* Ag2Mn2AsS6 [C2/m, No. 12], ferromagnetic (001) sheets with alternating magnetization: DFT-PBEsol calculated band-gap energy 0.0 eV
* BaGe7P12 [R-3]: DFT-r2SCAN calculated band-gap energy 1.3 eV; vs observed: band gap 1.6 eV (powder, diffuse reflectance)
* monoclinic BaBiO3 [C2/m], +1.5% uniaxial strain along [001]: DFT-r2SCAN calculated band-gap energy 0.3 eV
* ZrFe6Ge4 [R-3m, No. 166], parallel spin alignment: WC calculated band-gap energy 0.0 eV
* AlFeMnMo [F-43m, No. 216]: DFT-HSE06 calculated band-gap energy 0.0 eV
* Rh3MnCa2 [R-3m, No. 166]: DFT-r2SCAN calculated band-gap energy 0.0 eV
* ordered Ge0.125Si0.875 [R-3m, No. 166], (0001) biaxial strain, ε = +0.8%: GFN1-xTB (tight binding) calculated band-gap energy 0.0 eV
* orthorhombic NiGe [Pnma], +0.75% shear strain between [010] and [100]: OFR2 calculated band-gap energy 0.0 eV
* TaNbW2 [Pmmm], -1.5% biaxial strain in the (001) plane: DFT (LDA) calculated band-gap energy 0.0 eV
* CuAgBr6 [R-3, No. 148]: MN12-SX calculated band-gap energy 0.0 eV
* ordered Sr1.5Ca1.5Zn [P2/m, No. 10]: WC calculated band-gap energy 0.0 eV
* RhKSe2 [R-3m, No. 166]: DFT-PBEsol calculated band-gap energy 0.7 eV
* Mg2ZnS3 [P3m1, No. 156]: DFT-HSE06 calculated band-gap energy 3.8 eV
* In3As2Sb [Immm], +3% biaxial strain in the (001) plane: HISS calculated band-gap energy 0.0 eV
* Ca3SiO [Pnma]: DFT-r2SCAN calculated band-gap energy 0.3 eV; vs observed: band gap 0.87 eV (powder, diffuse reflectance)
* CoSb2-type iridium dinitride: HSE12s calculated band-gap energy 1.0 eV